Calculated properties

| compound | space group | functional | remark | atomic volume [A^3/atom] | experiment |
|---|---|---|---|---|---|
| rhombohedral Sr2CaAsPO8 | R3m, rhombohedral | DFT-r2SCAN | - | 13.1 | - |
| 12H polytype of cadmium iodide | P-3m1, trigonal | DFT (LDA) | - | 33.3 | CdI2 (P3m1): volume = 35.47 Å³/atom (diffraction) |
| orthorhombic Ca2PN3 | Cmce, orthorhombic | DFT-r2SCAN | - | 12.5 | - |
| rhombohedral intermetallic Ta2NiAl3 | R-3m, rhombohedral | MACE-MPA-0 (machine-learned potential) | - | 14.8 | - |
| Rb3AuSn4 | Pmmn | DFT-r2SCAN | - | 39.8 | - |
| orthorhombic intermetallic Au5Cu | Amm2, orthorhombic | DFT-r2SCAN | - | 16.7 | - |
| tetragonal intermetallic PtAu8 | I4/mmm, tetragonal | MACE-MPA-0 (machine-learned potential) | - | 17.7 | - |
| monoclinic Ni5O8 (nickel oxide) | C2/m, monoclinic | r²SCAN+rVV10 | not the ground state | 9.2 | - |
| anti-B-sesquioxide-type magnesium nitride | - | DFT-r2SCAN | - | 11.5 | - |
| tetragonal intermetallic FePt2Au | P4/mmm, tetragonal | DFT-PBEsol | - | 14.7 | - |
| tetragonal intermetallic Mn4NiPd5Cu2 | I4/mmm, tetragonal | MACE-MPA-0 (machine-learned potential) | - | 14.4 | - |
| tetragonal intermetallic WPtAu | P4/nmm, tetragonal | EAM (force field) | doubtful: it relaxed to a cell whose proportions differ from the given one's by over 8% | 16.5 | - |